Computed values

[r2SCAN] Ga3As2Sb [I-4m2], at the lattice parameters of In3As2Sb: mean nearest-neighbour distance = 2.693 Å, average distance from the Ga site to its 4 nearest neighbors = 2.713 Å
[PBEsol] face-centered cubic Co: density of states within about 0.2 eV of the Fermi energy = 1.184 states/eV per atom, mean magnitude of the group velocity on the Fermi surface = 3.724 10⁵ m/s, spin polarization near the Fermi level = -73.50 %, maximum local spin moment = 1.725 μB; vs measured: Co (cubic close-packed (fcc), nanocrystalline, Fm-3m): ordered moment = 1.8 μB (film, 21.6 nm, for Co, 300 K, SQUID magnetometry)
[PET-MAD-S 1.6 (machine-learned potential)] LiAuSe [P63/mmc]: average volume per atom = 20 A^3/atom
[PBEsol] zinc-blende CdS [F-43m], at 8 GPa (remark: doubtful): ⟨ε_∞⟩ = 6.420, long-wavelength index of refraction (isotropic average) = 2.534; vs measured: CdS (hawleyite, F-43m) at ambient pressure: refractive index = 2.5 (at 589 nm); CdS (zincblende, F-43m) at ambient pressure: electronic permittivity = 5.27
[AM05] InTe [C2/m] (remark: doubtful: the gap is so narrow that the bands may be crossed or inverted): computed E_g = 0.1 eV; vs measured: InTe (I4/mcm): band gap = 0.22 eV (polycrystal, optical absorption)
[PET-MAD-S 1.6 (machine-learned potential)] cubic CsO4Cl, +2.4% equibiaxial strain in (001), other strain components zero: E_strained − E_unstrained = 2.607 meV/atom, mean in-plane normal stress in the tension-positive convention = 0.780 GPa
[PBE] NbSn2SSe5, 2D sheet: computed E_g = 0.0 eV
[PBEsol] Cu2InAlO4 [P2/m] (remark: doubtful): static ε_r = 9
[RPBE] AgCu5Al2 [Amm2] (remark: doubtful: it includes the strain energy of another functional's geometry): E_form = -0.1 eV per atom
[PBEsol] CrSb [P6_3/mmc], at the lattice parameters of CrAs: spin polarization near the Fermi level = 4.76 %, maximum local spin moment = 1.901 μB; vs measured: unstrained CrSb (hexagonal, P63/mmc): ordered moment = 2.7 μB (for Cr, neutron diffraction)
[PBE] FeCoAl2As2 [R-3m], +2% equibiaxial strain in (11-20), other strain components zero (remark: doubtful): E_strained − E_unstrained = 10.02 meV/atom
[PBE+D3(BJ)] VPtTe4 [C2/m], -0.75% [001] uniaxial strain: maximum first-shell bond length around tellurium = 2.713 Å, mean lateral strain ε_lat = 0.303 %
[r2SCAN+D3(BJ)] Al2NP [P3m1], [0001]–[1-100] shear strain: +4.5%: E_strained − E_unstrained = 5.176 meV/atom, shear component of the stress tensor = 2.455 GPa
[GFN1-xTB (tight binding)] wurtzite AlAs [P6_3mc]: G_H = 27.40 GPa, Young's modulus E in the Hill approximation = 72.36 GPa, elastic constant C11 = 106.0 GPa, elastic constant C12 = 54.21 GPa, elastic constant C13 = 37.53 GPa, elastic constant C33 = 134.3 GPa; vs measured: AlAs (F-43m): shear modulus = 44 GPa, Young's modulus = 116 GPa
[PBEsol] CoAgAl2 [P4/mmm], +2% uniaxial strain along [001]: density of states within about 0.2 eV of the Fermi energy = 0.355 states/eV per atom, mean magnitude of the group velocity on the Fermi surface = 5.825 10⁵ m/s, spin polarization near the Fermi level = 7.60 %, maximum local spin moment = 0.475 μB
[PET-OMAD-S (machine-learned potential)] Ta2WC3 [C2/m], (001)-plane biaxial strain: +0.5%: E_strained − E_unstrained = 0.802 meV/atom, mean in-plane normal stress in the tension-positive convention = 2.445 GPa
[PBEsol] Ba3Si6N2O12 [P-3], +1% [1-100] uniaxial strain: average volume per atom = 14 A^3/atom
[r2SCAN] Cu2NiSn [Fm-3m]: average volume per atom = 14 A^3/atom; vs measured: volume = 13.26 Å³/atom (diffraction)
[PBEsol+D3] ordered Ga0.5Al0.5P [Cm], -1.2% [010] uniaxial strain (remark: doubtful: the k-points may have missed a band edge, or a crossing of bands): average electron effective mass = 0.34 m_0
[PBE] TlCl [F-43m]: computed E_g = 3.3 eV; vs measured: TlCl (Pm-3m): band gap = 3.2 eV (single crystal, luminescence excitation spectra)
[RPBE] FeCoPtNi [Pmmm], +1.5% uniaxial strain along [010]: density of states within about 0.2 eV of the Fermi energy = 0.676 states/eV per atom, mean magnitude of the group velocity on the Fermi surface = 3.856 10⁵ m/s, spin polarization near the Fermi level = -44.01 %, maximum local spin moment = 2.900 μB
[PBE+D3(BJ)] K3HI2 [P4/mmm]: E_form = -1.1 eV per atom
[r2SCAN+D3(BJ)] ZrSnSe4 [C2/m], +1% [001] uniaxial strain (remark: doubtful): density of states within about 0.2 eV of the Fermi energy = 0.161 states/eV per atom
[PBEsol] Hf2Mo2N3 [R3m]: average volume per atom = 12 A^3/atom
[GFN1-xTB (tight binding)] InGa2P3 [P3m1], (0001)-plane biaxial strain: +1.5%: average volume per atom = 24 A^3/atom
[PBE] wurtzite InSb: lowest optical-branch frequency at the BZ center (negative for an imaginary mode) = 25.55 cm-1
[PBE] fcc Au (remark: doubtful): mean nearest-neighbour distance = 2.951 Å
[PET-OMat-S+D3(BJ) (machine-learned potential)] 2H β-GaSe, (0001)-plane biaxial strain: +0.8% (remark: without LO-TO splitting): highest-frequency Γ mode without LO–TO splitting = 297 cm-1; vs measured: unstrained GaSe (hexagonal layered (beta), P63/mmc): highest zone-centre phonon = 306.4 cm⁻¹ (single crystal, Raman scattering)
[PBEsol] SnPb2SeTe2 [P-3m1], -1.2% uniaxial strain along [11-20] (remark: doubtful: the gap is so narrow that the bands may be crossed or inverted): computed E_g = 0.1 eV
[rSCAN] HfSi3O8 [P-4m2], at p = 12 GPa: computed E_g = 4.6 eV
[GFN1-xTB (tight binding)] LiAg7 [Fm-3m] (remark: without LO-TO splitting): highest-frequency Γ mode without LO–TO splitting = 210 cm-1
[PBE] Mn2AlGa2 [Cmmm]: theoretical density = 6.352 g/cm3, mean nearest-neighbour distance = 2.601 Å, lattice parameter c = 2.752 Å, average distance from the Ga site to its 2 nearest neighbors = 2.531 Å